DFT results

We ran DFT-PBEsol on Au$_6$SbAsO$_8$ in No. 195 and found that its N(E) within ~0.4 eV of E$_F$ is 0.419 states/eV per atom.

We ran revTPSS on In in No. 141 and found that its volume is 26 Å^3/atom. In experiments on In (I4/mmm), the volume is 26.14 Å³/atom (diffraction).